DFT results

Compound & Symmetry & Theory & Result & observed \\
\hline
orthorhombic MgIn$_{10}$Se$_{10}$S$_6$ & Pnnm & HSE & calculated min. direct gap 0.92 eV & - \\
tetragonal lutetium zirconium oxide (Lu$_2$Zr$_5$O$_{13}$) & I-4m2 & HSE & calculated min. direct gap 4.47 eV & - \\
triclinic Cs$_4$BeGa$_3$Ti$_3$O$_{12}$(AsO$_4$) & P1 & HSE & calculated min. direct gap 4.86 eV; calculated E$_g$ (with SOC) 4.87 eV; ρ 3.96 g cm⁻³; decomposition energy (negative if stable) 31 meV/atom & - \\
BaHfN2 & P63/mmc & HSE & calculated min. direct gap 1.30 eV; calculated E$_g$ (with SOC) 0.57 eV & BaHfN2 (P4/nmm): smallest direct gap 2.18 eV (298 K, diffuse reflectance), band gap 2.17 eV (polycrystal, optical absorption edge) \\
tetragonal magnesium beryllium selenide (MgBeSe$_2$) & I-42d & HSE & calculated min. direct gap 3.65 eV; ρ 3.72 g cm⁻³; decomposition energy (negative if stable) 45 meV/atom & - \\
Na4Ag2VCl8 & I4/mmm & HSE & calculated min. direct gap 2.81 eV & - \\
monoclinic In$_{16}$SnSe$_8$S$_{15}$ & Cm & HSEsol & calculated min. direct gap 1.78 eV; calculated E$_g$ (with SOC) 1.68 eV; ρ 4.26 g cm⁻³; decomposition energy (negative if stable) 96 meV/atom & - \\
monoclinic lithium mercury aluminum oxide (LiHg$_2$AlO$_4$) & P2/c & HSE & calculated min. direct gap 3.64 eV & - \\
cubic bismuth rhodium sulfide (BiRhS) & P2$_1$3 & HSE & calculated min. direct gap 1.32 eV; calculated E$_g$ (with SOC) 0.75 eV & - \\
orthorhombic Li$_2$Mg$_2$SiTeS$_4$ & Imm2 & HSE & calculated min. direct gap 2.95 eV; calculated E$_g$ (with SOC) 2.72 eV & - \\
monoclinic GeSi$_8$ & P2$_1$ & HSE & calculated min. direct gap 1.93 eV; calculated E$_g$ (with SOC) 1.63 eV & - \\
InPO4 & Pnma & HSE & calculated min. direct gap 5.05 eV & - \\